MgCdZn2O4 (P1) by MACE-MPA-0 (machine-learned potential) => ΔEf -1.72 eV per atom
wurtzite InP (P63mc), -3% biaxial strain in the (11-20) plane by mBJ => computed band-gap energy 1.69 eV [measured: InP (P63mc): band gap 1.42 eV (nanostructure, 300 K, photoluminescence)]
CrFe2Al3 (R32) by DFT (PBE) => highest spin magnetic moment among all atomic sites 1.860 Bohr magnetons
cubic calcium hafnium oxide by r2SCAN meta-GGA => electron effective mass m* 0.52 m_e
AgInI2 (I4/mcm) by DFT (PBEsol) => V/N 31.3 Å^3/atom
Zr2GeSiO8 (Cmm2) by rigid-ion Morse (force field) => V/N 10.8 Å^3/atom
Tl2MgZnH6 (Fm-3m), +2.4% (110) biaxial strain, out-of-plane dimension fixed by DFT (PBE) => strain energy per atom 4.744 meV/atom, average in-plane normal stress (+ tensile, − compressive) 2.317 GPa
GaB3N2P2 (P3m1) by DFT-LDA => V/N 11.6 Å^3/atom